DFT results

tetragonal Ni2TlS2 [I4/mmm, tetragonal], neutral Ni on the S site, 25-atom simulation cell, with respect to the elemental phases / GGA-PBEsol / formation energy: 2.3 eV
cubic silicon disulfide [Pa-3, cubic], (001) surface plane, 5.7-Å-thick slab / HSE06 (remark: doubtful: the cells may differ in a second way, such as a distortion that only some of them made, so their differences needn't come from the stated change) / computed band gap: 1.9 eV
Li3LaBi2, (10-10) surface slab, about 12 Å thick, with copper in place of the outermost lithium / HSE06 (remark: doubtful: the step to a band edge, which was taken from another method's bands, may not hold here) / computed band gap: 0.4 eV
ZrO2 [P42/nmc] / GGA-PBEsol / lattice constant a: 3.585 Å / lattice constant c: 5.178 Å / density: 6.151 g/cm³ / mean distance to the nearest neighbour: 2.074 Å / mean distance from Zr to its 4 nearest neighbours: 2.074 Å; vs lab value: a = 3.596, c = 5.177 Å (diffraction), density 6.1 g/cm³ (tetragonal, high-temperature form)
rhombohedral ordered LiTa0.5Nb0.5O3 [R3, rhombohedral], Sn substitutional on Nb, 1 out of 4 / LDA (remark: doubtful: it includes the strain energy of another functional's geometry) / substitution energy: 6.5 eV
CdSnO3 [C2/m], neutral Sn-on-Cd antisite, 30-atom cell, from the pure elements / GGA-PBEsol / formation energy: -0.3 eV
orthorhombic Rb2Pd3Se4 [Fddd, orthorhombic], (010) surface plane, 11.3-Å-thick slab / GGA-PBE / surface energy: 0.6 J/m2
modified-fluorite ruthenium(IV) oxide, neutral vacant Ru site, supercell size: 24 atoms / GGA-PBE / density of states within about 0.4 eV of the Fermi level: 0.630 states/eV per atom
orthorhombic WVO4 [Cmmm, orthorhombic], (100) surface plane, 13.3-Å-thick slab / RPBE / density of states within about 0.2 eV of the Fermi level: 0.353 states/eV per atom / spin polarisation near the Fermi level: 61.39 % / largest spin moment on one atom: 1.788 μB
trigonal Rb2BiSbAl2O7 [P3m1, trigonal] / SevenNet-0 (machine-learned potential) / formation energy: -2.1 eV/atom
trigonal ordered W0.5Mo0.5N [P3m1, trigonal], neutral interstitial C atom, 36-atom simulation cell, with respect to the elemental phases / rev-vdW-DF2 (remark: doubtful: it includes the strain energy of another functional's geometry) / formation energy: 1.1 eV
Al3Ni2 [R-3m], Cu substituting for Ni, 25% Cu / GGA-PBEsol / density of states within about 0.4 eV of the Fermi level: 0.593 states/eV per atom
SiO2 [P1], Sb substituting for Si (site 3 of 4), 1 in 8 / revPBE / net spin moment of the cell: 1 μB / largest spin moment on one atom: 0.364 μB
tetragonal CrTiHfN3 [I4mm, tetragonal] / PET-OMat-S (machine-learned potential) / elastic constant C44: 88.90 GPa / Poisson's ratio (Hill average): 0.273 / longitudinal speed of sound in a polycrystal: 6.891 km/s / transverse speed of sound in a polycrystal: 3.851 km/s / elastic Debye temperature: 588.0 K
orthorhombic HfTaSi [Pnma, orthorhombic] / PET-MAD-S 1.6 (machine-learned potential) / bulk modulus: 150 GPa
trigonal TiMoN2 [P-3m1, trigonal], O substitutional on N, 1 out of 18 / GGA-PBE (remark: doubtful: it includes the strain energy of another functional's geometry) / substitution energy: -1.7 eV